- magnesium metagermanate (R-3c, #167): HSE06@PBE theoretical bandgap 4.35 eV; vs measured: MgGeO3 (Pbca): optical gap 5.68 eV (polycrystal, 295 K, diffuse reflectance)
- niobium monoarsenide (I41md, #109), at p = 5 GPa: PBEsol bulk modulus B 199 GPa; vs measured: NbAs (tetragonal, I41md): bulk modulus 180 GPa (high-pressure XRD)
- RuHf2C (P63/mmc, #194), lattice fixed to that of Ti2RuC: PBEsol average nearest-neighbour interatomic distance 2.255 Å, avg. NN distance at the Hf site (3 neighbors) 2.140 Å
- rutile GeO2 (P42/mnm): PET-OMAD-S (machine-learned potential) elastic stiffness c44 145.7 GPa, highest Γ-point phonon frequency of the simulation cell 810.3 cm⁻¹, Poisson's ratio (Voigt–Reuss–Hill average) 0.260, longitudinal acoustic velocity (polycrystalline average) 8.082 km/s, isotropic aggregate VS 4.604 km/s, Debye temperature (elastic) 721.4 K; vs measured: C44 161.5 GPa (single crystal, ultrasonics), Poisson's ratio 0.26 (tetragonal), longitudinal speed of sound 8.56 km/s (rutile, 293 K, Hill average of single-crystal elastic constants, ultrasonic pulse), transverse speed of sound 4.9 km/s (rutile, 298 K), Debye temperature 773.3 K (rutile, 293 K, from elastic constants, Hill average of single-crystal elastic constants, ultrasonic pulse)
- AlScYN3 (P3m1, #156): PET-OMAD-S (machine-learned potential) ΔHf -1.64 eV atom⁻¹
- TiLu3N4 (Pm-3m, #221): PBEsol (remark: doubtful) density of electronic states g(E) within roughly 0.4 eV on either side of the Fermi level 0.182 states/eV per atom
- anti-rutile dititanium nitride, (001)-plane biaxial strain: +2.4%: PBEsol density of electronic states g(E) within roughly 0.2 eV on either side of the Fermi level 0.485 states/eV per atom, intraband plasma frequency ωp (isotropic average) 3.708 eV, unscreened plasma energy in the basal plane 3.007 eV, c-axis Drude plasma frequency 4.814 eV, orientation-averaged ρλ product 13.12 10⁻¹⁶ Ω m², product of resistivity and electron mean free path in the ab plane 19.86 10⁻¹⁶ Ω m²
- zinc-blende ZnS: PBEsol V/N 19.2 Å³ per atom; vs measured: volume 19.78 Å³/atom (diffraction)
- Rh3Pd (Pm-3m, #221): MACE-MPA-0 (machine-learned potential) mixing enthalpy (reference states: Pd and Rh, both in space group Fm-3m) 87.93 meV atom⁻¹
- zinc-blende AlAs (F-43m): PW91 theoretical bandgap 1.65 eV; vs measured: band gap 2.15 eV (zinc blende, 300 K, indirect)
- B2NP (P3m1, #156), +1.5% biaxial (0001) strain at constant perpendicular cell length: PET-OMat-S (machine-learned potential) strain energy Es 6.228 meV atom⁻¹, half-trace of the in-plane stress tensor (compression negative) 7.229 GPa
- NbSiAs (P4/nmm, #129), (001)-plane biaxial strain: +2%: MACE-MPA-0 (machine-learned potential) strain energy Es 15.50 meV atom⁻¹, half-trace of the in-plane stress tensor (compression negative) 7.529 GPa
- γ-titanium monoaluminide, -1% axial strain in the [110] direction: RPBE density of electronic states g(E) within roughly 0.2 eV on either side of the Fermi level 0.912 states/eV per atom, mean Fermi velocity ⟨vF⟩ 3.681 10⁵ m/s, intraband plasma frequency ωp (isotropic average) 4.773 eV, orientation-averaged ρλ product 9.035 10⁻¹⁶ Ω m², strain energy Es 0.656 meV atom⁻¹, applied uniaxial stress (σ > 0 for tension) -1.108 GPa
- Cd3V (I4/mmm, #139): r2SCAN density of electronic states g(E) within roughly 0.2 eV on either side of the Fermi level 0.588 states/eV per atom, mean Fermi velocity ⟨vF⟩ 4.075 10⁵ m/s, spin polarization around the Fermi energy 23.65 %, maximum atom-resolved spin moment 2.804 μB
- Nb3Mo (Fm-3m): PBEsol bulk modulus B 207 GPa; vs measured: Nb0.75Mo0.25 (alloy, Im-3m): bulk modulus 188.8 GPa (298 K, ultrasonic pulse superposition)
- beryllium difluoride (Fm-3m, #225): PBEsol V/N 7.7 Å³ per atom; vs measured: BeF2 (P6222): volume 12.43 Å³/atom (diffraction)
- GaSrSiH (P3m1, #156), (0001)-plane biaxial strain: +1%: PBE mh* (harmonic average over directions) 0.487 m0, strain energy Es 1.572 meV atom⁻¹, half-trace of the in-plane stress tensor (compression negative) 1.526 GPa
- ordered Sc0.5In0.5N (P4/mmm, #123), (001)-plane biaxial strain: -1%: PBEsol length of lattice vector a 3.181 Å, c 4.639 Å, ρ 6.641 g/cm3, average nearest-neighbour interatomic distance 2.250 Å, shortest center-to-vertex distance in the N coordination polyhedron 2.250 Å, longest N bond length in the first coordination shell 2.320 Å
- CsCl-type rubidium bromide: PET-OMAD-S (machine-learned potential) longitudinal acoustic velocity (polycrystalline average) 2.695 km/s, isotropic aggregate VS 1.533 km/s, Debye temperature (elastic) 156.9 K; vs measured: RbBr (Fm-3m): longitudinal speed of sound 2.59 km/s (at 298 K), transverse speed of sound 1.403 km/s (isotropic speed), Debye temperature 131 K (calorimetric, low-temperature limit)
- OsZr (Pm-3m, #221): PBEsol bulk modulus B 228 GPa
- zinc monoselenide, at p = 1 GPa: PBE V/N 23.2 Å³ per atom; vs measured: ZnSe (F-43m) at ambient pressure: volume 22.55 Å³/atom (diffraction)
- ThCr2Si2-type Cu2BaS2: PBE+D4 theoretical bandgap 0.33 eV; vs measured: Cu2BaS2 (phase not stated): band gap 2.3 eV
- elpasolite InNaK2F6: PBEsol Poisson's ratio (Voigt–Reuss–Hill average) 0.276, longitudinal acoustic velocity (polycrystalline average) 4.576 km/s, isotropic aggregate VS 2.547 km/s, Debye temperature (elastic) 336.8 K
- CdZn2Se3 (I-4m2): PBE V/N 25.5 Å³ per atom